With r2SCAN meta-GGA, we obtain for Al2SiO4F2 in Pnma a density of 3.56 g/cm³, an energy above competing phases of -45 meV/atom and a cohesive energy of 6.20 eV/atom. Experiment gives Al2SiO4F2 (Pnma) a density of 3.531 g/cm³ (topaz, 298 K, natural).
With r2SCAN meta-GGA, we obtain for the (11-22) surface of CaPt6Ga4 in P-6m2 a work function of 4.33 eV.
With derived from diffusion Monte Carlo on cohesion (with LDA's fixed nodes) and from the RPA on formation and cohesion (on r2SCAN's orbitals), we obtain for tetragonal Na3PS4 a shortfall of the RPA's cohesive energy of 0.11 eV per atom.
With DFT-LDA, we obtain for Li3Sc(BO3)2 in P2_1/c (compare: elements) a volume in LDA of 9.16 Å³ per atom and a formation energy in LDA of -2.884 eV per atom. Experimentally, it has a volume of 9.69 Å³/atom (293 K, diffraction).
With r2SCAN+U, we obtain for Cs4Ni3F10 in Cmce a bulk modulus of 40 GPa.
Calculations on Ca2ZrF8 in I-42m with diffusion Monte Carlo on cohesion (with LDA's fixed nodes) yield a cohesive energy by diffusion Monte Carlo of 5.65 eV per atom.
Calculations on VB2O4 in C2/c with r2SCAN+U yield a bulk modulus of 203 GPa.
With r2SCAN meta-GGA, we obtain for ZnMoN2 in P63mc a bulk modulus of 256 GPa.
With r2SCAN meta-GGA, we obtain for Ni5O4(AsO4)2 in P-1 a density of 5.24 g/cm³, an energy above competing phases of 29 meV/atom, a cohesive energy of 4.48 eV/atom and a states at Fermi level of 0.25 per eV per atom.
Calculations on YTi2N in Cmmm with r2SCAN meta-GGA yield a volume of 16.6 Å³ per atom.
Calculations on Ti2NbAl5 in I4/mmm with r2SCAN+DMFT at 600 K with a fixed double counting yield a magnetic ions' share of the states at the poorer edge of the gap by DMFT, taken as 0 if there is no gap or a wide band sets it of 0.00 %.
With spin-polarised G0W0@HSE06, we obtain for CaMo2O4 in Fd-3m a margin from the conduction edge up to the lowest empty d level by G0W0 from HSE06 of 0.20 eV.
Calculations on NbPS in Immm with r2SCAN meta-GGA yield a bulk modulus of 150 GPa.
With r2SCAN meta-GGA, we obtain for wurtzite-stannite Cu2MgSiSe4 a formation energy of -0.64 eV per atom.
Calculations on Ca7Sb3N2 in I4/mmm with r2SCAN+rVV10 yield a magnetic moment of 0.00 μB per atom.
With r2SCAN+rVV10, we obtain for the (001) surface of SbSe2 in C2/m a surface energy of 0.21 J/m².